[rev-vdW-DF2] BaAgGe3 [I4mm] (remark: without LO-TO splitting): highest-frequency Γ mode without LO–TO splitting = 179 1/cm
[HSE03] monoclinic Cu₂In₂MgS₅ [Cm, no. 8], biaxial ε∥ = +4.5%, (010) plane: calculated band gap = 0.8 eV
[DFT (PBEsol)] monoclinic As₂Ba [C2/c, no. 15]: V/N = 28 Å3/atom [experiment: As2Ba (Pc): volume = 28.99 Å³/atom (diffraction)]
[AM05] zirconium carbosulfide MAX phase, biaxial ε∥ = -3%, (101̄0) plane: near-Fermi-level density of states (DOS, window half-width ≈ 0.2 eV) = 0.180 states/eV per atom